DFT results

BaI6SrTl2 [R3, no. 146], Ba_Tl⁰ (site 2 of 2), 30-atom host supercell
functional: r2SCAN+D3(BJ)-ATM
calculated widest gap near the Fermi level: 3.101 eV
calculated gap between filled and empty levels: 0.721 eV

Ni2RuW(100) slab [I-4m2, no. 119], thickness t = 7.4 Å
functional: GGA-PBEsol
surface energy: 3.20 J/m2

Cd4HgS6Zn [Cm, no. 8]
functional: DFT-LDA
mean electron mass: 0.09 m_e

Zr3CoSi3 [C2/m], Mo substituting for Zr (7-fold site), 1 in 18
functional: HSE06 hybrid DFT
substitution energy: 2.03 eV

Ge6Ni6V [P6/mmm, no. 191]
functional: PBEsol+DMFT
largest lasting moment of a d shell in the paramagnet: 1.591 μB
largest instantaneous moment of a d shell: 2.408 μB
mass enhancement of the quasiparticles: 2.119

CN2Zn [R-3m, no. 166]
functional: AFQMC
cohesive energy: 4.705 eV/atom

Fe5Pd7(100) slab [C2/m, no. 12], thickness t = 13.2 Å
functional: r2SCAN meta-GGA
net moment: 1.52 μB/atom

BaIn2S2Se2 [Cccm], N substituting for S, 1 in 8
functional: GGA-PBEsol
calculated gap between filled and empty levels: 0.251 eV

Cu4RhTi [F-43m, no. 216], V_Rh⁰, 24-atom supercell, referenced to the pure elements
functional: HSE06 hybrid DFT
remark: doubtful: it includes the strain energy of another functional's geometry
defect formation energy: 2.66 eV

CrIr6Mn [P-6m2, no. 187]
functional: PBEsol+SOC
remark: doubtful: it includes the strain energy of another functional's geometry
energy of mixing from CrIr3 and MnIr3 in the P63/mmc structure: -5.157 meV/atom

FeIr8Ru2 [Cm, no. 8]
functional: MACE-MPA-0 (machine-learned potential)
remark: not the ground state
volume: 14.2 Å³/atom

ordered Sr0.5Ca2.5Mg2 [P4/mmm, no. 123], Na_Ca (site 2 of 3), 1 out of 20
functional: HSE06 hybrid DFT
remark: doubtful: it includes the strain energy of another functional's geometry
substitution energy: 0.40 eV

AgCs2F6Sc(110) slab [Fm-3m, no. 225], thickness t = 12.6 Å
functional: HSE06 hybrid DFT
calculated smallest direct gap: 4.845 eV

La5Pt2Sn [Fmmm, no. 69], Y_La (3-fold site), 1 out of 20
functional: r2SCAN meta-GGA
lattice constant a: 11.71 Å
lattice constant b: 11.63 Å
lattice constant c: 13.97 Å
mean distance from the doped site to its 3 nearest neighbours: 3.013 Å
change in volume per atom: -0.574 %

Cd2O7P2 [P-1, no. 2], Li_i⁰, 44-atom host supercell
functional: r2SCAN meta-GGA
largest shift of a host atom: 0.231 Å

Co2CuNi [P3m1, no. 156]
functional: GGA-PBEsol
energy of formation: 0.03 eV/atom

RhRu2Ta [P4/mmm, no. 123], Rh_Ta⁰, 32-atom host supercell
functional: GGA-PBEsol
density of states within about 0.4 eV of the Fermi level: 0.942 states/eV per atom

Ge11Si [Pm, no. 6], V_Ge⁰ (site 3 of 11), 48-atom host supercell
functional: EV93
calculated gap between filled and empty levels: 0.000 eV

beta-As2Te3 [R-3m]
functional: r2SCAN+D3(BJ)
lattice constant a: 4.045 Å
lattice constant c: 29.73 Å
measured: a = 4.047, c = 29.492 Å (300 K, powder diffraction)

BaIr [P6_3/mmc, no. 194], Pt_Ir (site 1 of 2), 1 out of 16
functional: r2SCAN meta-GGA
substitution energy: -1.20 eV

NZnZr6 [P-1, no. 2], Bi_Zr (13-fold site), 1 out of 18
functional: vdW-DF3-opt2
remark: doubtful: it includes the strain energy of another functional's geometry
substitution energy: 0.20 eV

Ga5PtRh4(110) slab [P4/mmm, no. 123], thickness t = 6.2 Å
functional: r2SCAN meta-GGA
work function: 4.78 eV

Ba5AuAg4 [P4/mmm]
functional: HISS
calculated band gap: 0.00 eV

ordered Cd0.75Zn0.25Se [P-43m, no. 215], Al_Zn, 1 out of 4
functional: r2SCAN meta-GGA
lattice constant a: 6.046 Å
mean distance from the doped site to its 4 nearest neighbours: 2.429 Å
change in volume per atom: 1.226 %